| Crystal | Symmetry | Case | Method | Remark | Result | lab value |
|---|---|---|---|---|---|---|
| orthorhombic Cd$_{2}$Se$_{3}$Zn | Imm2, No. 44 | - | AMSET without the carriers' screening of phonons (r2SCAN's bands fitted to HSE06's, with spin-orbit coupling) | - | electron mobility at 300 K (AMSET) 418 cm² V⁻¹ s⁻¹; n-type PF_max at 300 K calculated with AMSET 2.7 μW/(cm K²); AMSET thermopower at n = 10¹⁹ cm⁻³ and T = 300 K -83 μV/K; maximum n-type thermoelectric figure of merit at 300 K for an assumed κ$_{L}$ 0.08; electron mobility μ$_{e}$ at 300 K along the second-highest-mobility axis (AMSET) 420 cm² V⁻¹ s⁻¹; Fröhlich scattering rate for electrons in the pristine material at 300 K 32.5 per ps | - |
| monoclinic O$_{4}$Y$_{2}$ | C2/m, No. 12 | temperature: 300 | Boltzmann equation in the hybrid HSE06 | - | HSE06-BTE ⟨κ$_{l}$⟩ at 300 K 16.93 W/(m·K); κ$_{L}$ along the lowest-κ direction at 300 K (HSE06, BTE) 15.11 W/(m·K); highest-to-lowest directional ratio of lattice thermal conductivity κ$_{l}$ at 300 K obtained by solving the BTE with HSE06 1.18; average fractional linewidth Γ/ω at T = 300 K from the HSE06 phonon BTE 1.23 %; off-diagonal share of the lattice thermal conductivity at 300 K in an HSE06 BTE calculation 1.16 % | - |
| YAuO3 | Pbcm | (010) surface | r2SCAN | - | surface energy σ 0.98 J/m^2 | - |
| tetragonal La$_{2}$O | P4/mmm, No. 123 | - | r2SCAN | - | magnetic moment 0.00 μ_B/atom | - |
| orthorhombic SiTe | Cmc2$_{1}$, No. 36 | - | AMSET (on HSE06's bands) | - | electron mobility in the photodiode 246.5 cm² V⁻¹ s⁻¹; mobility μ$_{p}$ of holes in the photodiode material 64.1 cm² V⁻¹ s⁻¹ | - |
| wolframite-type InO$_{4}$V | P2/c, No. 13 | - | r2SCAN+rVV10 | - | theoretical density 5.85 g/cm^3; formation energy ΔE$_{cp}$ relative to the most competing phases 29 meV per atom; crystal binding energy relative to isolated atoms 5.45 eV atom⁻¹ | InO4V (phase not stated): density 4.61 g/cm³ (crystalline phase) |
| rhombohedral BGdN$_{2}$ | R-3c, No. 167 | - | HSE06 | - | calculated smallest valence-to-conduction band separation at the same k-point 3.41 eV; calculated electronic band gap E$_{g}$ with SOC included 3.38 eV | - |
| trigonal Bi$_{4}$CaMg$_{5}$(10-12) surface | P-3m1, No. 164 | - | r2SCAN+rVV10 | - | surface energy σ 0.49 J/m^2 | - |
| cubic Mg$_{4}$Se$_{3}$Te | P-43m, No. 215 | - | r2SCAN+rVV10 | - | magnetic moment 0.00 μ_B/atom | - |
| kesterite Cu2ZnSnSe4 | I-4 | - | Boltzmann equation in r2SCAN | without scattering by electrons | lattice thermal conductivity anisotropy κ$_{max}$/κ$_{min}$ at 300 K (r2SCAN) 1.06; smallest principal value of the lattice thermal conductivity tensor at 300 K calculated with the r²SCAN functional 7.03 W/(m·K); BTE-calculated mean phonon thermal conductivity κ$_{ph}$ at 300 K using the r²SCAN functional 7.17 W/(m·K) | thermal conductivity 3.75 W/(m K) (at slightly above 300 K, on a pressed powder) |
| orthorhombic HfMoV(013) surface | Imma, No. 74 | - | r2SCAN | - | work function Φ 3.91 eV | - |
| cubic BiPb$_{3}$ | Pm-3m, No. 221 | - | r2SCAN+rVV10 | - | theoretical density 11.18 g/cm^3; formation energy ΔE$_{cp}$ relative to the most competing phases 25 meV per atom; crystal binding energy relative to isolated atoms 2.92 eV atom⁻¹; N(E$_{F}$) 0.51 per eV per atom | - |
| triclinic PS$_{4}$Sb | P-1, No. 2 | - | AMSET (on r2SCAN's bands) | - | electron mobility in the photodiode 4.4 cm² V⁻¹ s⁻¹; mobility μ$_{p}$ of holes in the photodiode material 1.9 cm² V⁻¹ s⁻¹ | - |
| Li3 Pr1 S3 | R-3 | - | r2SCAN, of the electrons alone, at long wavelengths | - | birefringence δ 0.022; optical refractive index 2.122 | - |
| CaY2O4 | Fd-3m | - | HSE06 | - | atomic volume 15.7 Å^3/atom | - |
| Pd2 Si1 Tm1 | Pnma | - | r2SCAN | - | spectral width of the hyperbolic region 0.00 eV; chroma C* 5; CIELAB L* 77; a* 0.00; b* component in CIE L*a*b* color space 5; smallest principal plasma frequency ħω_p 2.12 eV | - |
| tetragonal Ga$_{4}$Sb$_{2}$SnTe | I-42m, No. 121 | - | r2SCAN+rVV10 | - | modulus of elasticity in shear 31 GPa; Young's modulus E 76 GPa | - |
| orthorhombic HfMg$_{3}$Pt$_{4}$ | Pmma, No. 51 | - | r2SCAN | - | heat of formation -1.00 eV atom⁻¹ | - |
| CuAl2-type Ta2Ni | I4/mcm | (111) surface, no spin | r2SCAN | - | surface energy σ 2.95 J/m^2 | - |
| ScSb3Te6 | R-3m | - | optB86b-vdW | - | atomic volume 32.1 Å^3/atom | - |
| forsterite (Mg$_{2}$O$_{4}$Si) | - | - | r2SCAN0 | - | magnetic moment 0.00 μ_B/atom | - |
| orthorhombic Er$_{4}$Ge$_{4}$Li | Pnma, No. 62 | - | r2SCAN | - | atomic volume 21.7 Å^3/atom | - |
| monoclinic AgSr$_{3}$Zn(10-1) surface | P2$_{1}$/m, No. 11 | - | r2SCAN | - | work function Φ 2.76 eV | - |
| cubic GdLa$_{3}$O(221) surface | Pm-3m, No. 221 | - | r2SCAN | - | surface energy σ 0.89 J/m^2 | - |